{"compound": "hexagonal boron nitride", "space_group": "P6̄m2, hexagonal", "method": "rev-vdW-DF2", "volume [Å³ per atom]": 8.8, "lab value": "BN (F-43m): volume 5.91 Å³/atom (diffraction)"}
{"compound": "Ge3Si3N8", "space_group": "R3", "system": "neutral Ge vacancy, 28-atom cell, from the pure elements", "method": "PET-OMat-S (machine-learned potential)", "defect formation energy [eV]": 7.83}
{"compound": "rhombohedral GaInNSb (112̄0) surface", "space_group": "R3m, rhombohedral", "system": "film 3.9 angstroms in thickness", "method": "DFT (LDA)", "electron affinity [eV]": 3.78}
{"compound": "monoclinic Sc₂BiSbSe₂Te₄", "space_group": "Pm, monoclinic", "method": "DFT-PBE", "mean electron mass [electron masses]": 0.40}
{"compound": "CoNiB", "space_group": "Fmmm", "system": "(110) surface, 5.3 Å film", "method": "DFT-PBEsol", "remark": "doubtful", "net moment [μB per atom]": 0.31}
{"compound": "marcasite-type nickel diantimonide (010) surface", "system": "film 6.3 angstroms in thickness", "method": "DFT-PBEsol", "surface energy [J/m²]": 1.08}
{"compound": "hexagonal H₄NF", "space_group": "P6₃mc, hexagonal", "system": "S_N, on 1 of 6 sublattice sites", "method": "PBEsol0", "calculated widest gap near the Fermi level [eV]": 5.768, "calculated gap between filled and empty levels [eV]": 0.000}
{"compound": "monoclinic Zn₅HgTe₆ (010) surface", "space_group": "Cm, monoclinic", "system": "film 13.0 angstroms in thickness", "method": "DFT-PBEsol", "calculated smallest direct gap [eV]": 1.335}
{"compound": "monoclinic TaSrNO₂", "space_group": "C2/m, monoclinic", "system": "V_O⁰ (site 4 of 4), 40-atom cell, μi = μi(pure element)", "method": "DFT-PBEsol", "defect formation energy [eV]": 5.82}
{"compound": "orthorhombic Zn₂Hg₂CdTe₅", "space_group": "Imm2, orthorhombic", "system": "V_Te⁰ (next to 4 Zn), 30-atom cell, μi = μi(pure element)", "method": "PW91", "remark": "doubtful: it includes the strain energy of another functional's geometry", "defect formation energy [eV]": 2.74}
{"compound": "InAlBAs3", "space_group": "P3m1", "system": "Cd substituting for In, 1 in 4", "method": "DFT-PBE", "substitution energy [eV]": 0.31}
{"compound": "hcp hafnium metal (112̄0) surface", "system": "film 9.6 angstroms in thickness", "method": "optB88-vdW", "work function [eV]": 2.83, "lab value": "Hf (P63/mmc): work function 3.9 eV (commercially pure, 0.2-3% Zr)"}
{"compound": "cubic ReO3", "space_group": "Pm-3m", "system": "Ta substituting for Re, 25% Ta", "method": "DFT-PBE", "remark": "doubtful", "density of states within about 0.4 eV of the Fermi level [states/eV per atom]": 0.194}
{"compound": "triclinic Mo₂WNbS₈", "space_group": "P1, triclinic", "system": "P_S (site 5 of 8), on 1 of 24 sublattice sites", "method": "PBE+D3(BJ)", "substitution energy [eV]": 1.76}
{"compound": "alpha-gallium sesquioxide (0001) surface", "system": "film 6.7 angstroms in thickness", "method": "DFT-PBEsol", "surface energy [J/m²]": 1.02}
{"compound": "GaIn3As4", "space_group": "R3m", "system": "Te substituting for As (site 3 of 4), 1 in 16", "method": "DFT (r2SCAN)", "calculated gap between filled and empty levels [eV]": 0.000}
{"compound": "rhombohedral GeSnSSe (112̄0) surface", "space_group": "R3m, rhombohedral", "system": "film 6.0 angstroms in thickness", "method": "DFT-PBEsol", "ionization potential [eV]": 4.47}
{"compound": "orthorhombic Mn₃S₂Se (010) surface", "space_group": "Immm, orthorhombic", "system": "film 4.9 angstroms in thickness", "method": "DFT (LDA)", "spin polarisation near the Fermi level [%]": -0.90, "largest spin moment on one atom [μB]": 3.448}
{"compound": "monoclinic Al₂GaInN₄ (010) surface", "space_group": "Cm, monoclinic", "system": "film 8.1 angstroms in thickness", "method": "DFT-PBEsol", "electron affinity [eV]": 4.02}
{"compound": "rhombohedral TiZrHfS₆", "space_group": "R3, rhombohedral", "system": "atomically thin sheet, 1-layer", "method": "DFT (LDA)", "calculated smallest direct gap [eV]": 1.009}
{"compound": "cubic cadmium(II) telluride", "space_group": "F4̄3m, cubic", "method": "DFT (r2SCAN)", "volume [Å³ per atom]": 35.2, "lab value": "volume 34.01 Å³/atom (diffraction)"}
{"compound": "rhombohedral ZnMgSi₂O₆", "space_group": "R3, rhombohedral", "method": "HSE06@PBE", "calculated widest gap near the Fermi level [eV]": 6.605, "calculated gap between filled and empty levels [eV]": 6.605}
{"compound": "hcp elemental ruthenium (0001) surface", "space_group": "P6₃/mmc, hexagonal", "system": "film 17.2 angstroms in thickness", "method": "DFT-PBE", "work function [eV]": 4.97, "lab value": "work function 5.4 eV (hcp, single crystal, (0001) face)"}
{"compound": "Ge4SSeTe2", "space_group": "Pm", "system": "sheet, 2 layers", "method": "HSE06@PBE", "calculated band gap [eV]": 0.53}
{"compound": "orthorhombic SrSnO3", "space_group": "Pnma", "method": "DFT-PBE", "lattice constant a [Å]": 5.818, "lattice constant b [Å]": 8.191, "lattice constant c [Å]": 5.785, "density [g/cm³]": 6.127, "mean distance to the nearest neighbour [Å]": 2.181, "shortest distance between two atoms [Å]": 2.095, "lab value": "a = 5.705, b = 8.068, c = 5.704 Å (powder XRD, on the paper's own axes), density 6.56 g/cm³ (orthorhombic, powder, X-ray density)"}
{"compound": "monoclinic PtSnS₂Se₂", "space_group": "Pm, monoclinic", "method": "PET-MAD-S 1.6+D3(BJ) (machine-learned potential)", "bulk modulus [GPa]": 43}
{"compound": "orthorhombic Ga₂AlN₃", "space_group": "Imm2, orthorhombic", "system": "V_N⁰ (next to 1 Al and 3 Ga), 30-atom cell, μi = μi(pure element)", "method": "SevenNet-0+D3(BJ) (machine-learned potential)", "defect formation energy [eV]": 4.91}
{"compound": "Sn₃GeTeS₃Se₄", "system": "atomically thin sheet", "method": "HSEsol", "ionization potential [eV]": 6.34}
{"compound": "NbWS3Se", "space_group": "P3m1", "system": "neutral W-on-Se antisite, 24-atom cell, from the pure elements", "method": "rev-vdW-DF2", "defect formation energy [eV]": 4.55}
{"compound": "monoclinic MoW₂Ta (001) surface", "space_group": "C2/c, monoclinic", "system": "film 4.5 angstroms in thickness", "method": "WC", "work function [eV]": 4.42}
{"compound": "MgBiSbO6", "space_group": "P42nm", "method": "DFT-PBEsol", "calculated band gap [eV]": 0.18}
{"compound": "AlInTe₂", "system": "atomically thin sheet", "method": "HSE06@PBE", "remark": "doubtful", "electron affinity [eV]": 3.28}